First-principles data

crystal & space group & system & method & remark & result & experiment \\
\hline
orthorhombic CaGa₂Se₂Te₂ & Cccm & - & HISS & - & calculated band gap 2.1 eV & - \\
orthorhombic indium oxybromide (InOBr) & Pmmn & - & PET-OMAD-S+D3(BJ) (machine-learned potential) & - & bulk modulus 42 GPa & - \\
tetragonal LiBSe₂ & I4̄2d & - & r²SCAN & - & onset of strong absorption (10 per μm) 4.170 eV; reflectance at 589 nm 19.86 %; refractive index at 589 nm 2.608; extinction coefficient at 589 nm 0.000; refractive index at 193 nm 2.547; extinction coefficient at 193 nm 2.477 & - \\
dry ice (carbon dioxide) & - & P = 6 GPa & rVV10 & - & volume 11 Å³ per atom & CO2 (Pa-3) at ambient pressure: volume = 14.82 Å³/atom (150 K, diffraction) \\
tetragonal LaAu₂ZnIn & P4/nmm & - & MACE-MPA-0 (machine-learned potential) & doubtful: it relaxed to a cell whose proportions differ from the given one's by over 8% & volume 23 Å³ per atom & - \\
monoclinic CaCuO₂ & P2₁/m & - & OFR2 & - & density of states within about 0.2 eV of the Fermi level 0.239 states/eV per atom & - \\
SiC2O4 & C2/c & - & HSE06 & - & calculated band gap 2.7 eV & - \\
triclinic ScAgSn₂Se₄ & P1̄ & chemically ordered, P2/m & HSE06 & - & calculated band gap 0.7 eV & - \\
tetragonal EuPtGe₃ & I4mm & with the lattice vectors of EuCoGe₃ & PBEsol & doubtful: the average over energy may be far from the value at the Fermi level itself, and can even change the other way & density of states within about 0.2 eV of the Fermi level 0.598 states/eV per atom; spin polarisation near the Fermi level 52.72 % & - \\
monoclinic C₁₄H₁₀Br₂ & P2₁/c & P = 0.5 GPa & rVV10 & - & electron effective mass 2.62 electron masses & - \\
Ba3Sr3Ir3Al2Ga & Cm & -1.6% uniaxial strain along [010] & MACE-MPA-0 (machine-learned potential) & - & volume 35 Å³ per atom & - \\
rhombohedral InGa₂BSb₄ & R3m & P = 1 GPa & PET-OMAD-S (machine-learned potential) & - & volume 27 Å³ per atom & - \\
rhombohedral NaLi₂Rh₃S₆ & R3̄ & - & mTASK & - & electron effective mass 0.67 electron masses & - \\
monoclinic Au₂Al₂SeTe₃ & C2 & - & PBEsol & - & formation energy -0.3 eV per atom & - \\
monoclinic InGa₃N₃Sb & Cm & biaxial ε∥ = -2.4%, (001) plane & r²SCAN & - & lattice constant a 14.73 Å; lattice constant b 3.328 Å; lattice constant c 6.381 Å; density 5.537 g/cm³; mean distance to the nearest neighbour 2.013 Å; shortest distance from In to its first shell of neighbours 2.156 Å & - \\
trigonal Mo₂IrO₆ & P3̄m1 & P = 7.5 GPa & PBEsol & not the ground state & density of states within about 0.2 eV of the Fermi level 0.357 states/eV per atom; spin polarisation near the Fermi level -49.17 %; largest spin moment on one atom 1.256 μB & - \\
Sr4Hf3RuO12 & P4/mmm & - & PBEsol & - & magnetic moment 0.1 μB per atom & - \\
covellite copper(II) sulfide & - & - & HSE06 & doubtful: it includes the strain energy of another functional's geometry & formation energy -0.2 eV per atom & formation enthalpy = -53.1 kJ/mol (covellite, 298.15 K) \\
trigonal CsScHgF₆ & P312 & - & mBJ & - & calculated band gap 6.1 eV & - \\
rhombohedral MnRu₂Zn & R3̄m & - & MACE-MPA-0 (machine-learned potential) & - & formation energy 0.0 eV per atom & - \\
orthorhombic Ga₃AlPAs₃ & Pmm2 & -1.5% uniaxial deformation along [100] & HSE06 & - & volume 22 Å³ per atom & - \\
tetragonal GdAgS₂ & I4₁md & - & r²SCAN & - & formation energy -1.5 eV per atom & - \\
Bi2MoO6 & Aea2 & - & r²SCAN & - & electron effective mass 1.47 electron masses & - \\
Ru4NiCu3Al8 & Amm2 & +0.5% biaxial strain in the (010) plane & PET-OMat-S (machine-learned potential) & - & volume 13 Å³ per atom & - \\
C24H20O4 & P21/c & at 2 GPa & r²SCAN+D4 & - & volume 8 Å³ per atom & C24H20O4 (P21/c) at ambient pressure: volume = 9.59 Å³/atom (270 K, diffraction) \\
monoclinic Mg₂Ta₂O₇ & C2/m & - & optB88-vdW & - & formation energy -3.2 eV per atom & - \\
cubic Y₃PbC & Pm3̄m & biaxial ε∥ = +0.8%, (110) plane & LDA & - & density of states within about 0.2 eV of the Fermi level 0.483 states/eV per atom & - \\
trigonal GaBiSe₂Te & P3m1 & biaxial ε∥ = +0.8%, (0001) plane & rev-vdW-DF2 & - & volume 27 Å³ per atom & - \\
tetragonal MnAg₃Se₄ & I4̄2m & collinear AFM, moments changing sign from one (110) plane to the next & r²SCAN & - & magnetic moment 0.0 μB per atom & - \\
GeTa4C4Sn & I-4 & - & PBEsol & - & volume 16 Å³ per atom & - \\
tetragonal TaIr₃ & I4/mmm & - & r²SCAN+D3(BJ) & - & volume 15 Å³ per atom & TaIr3 (Pm-3m): volume = 14.70 Å³/atom (diffraction) \\
tetragonal CrRu₈ & I4/mmm & - & GFN1-xTB (tight binding) & - & bulk modulus 219 GPa & - \\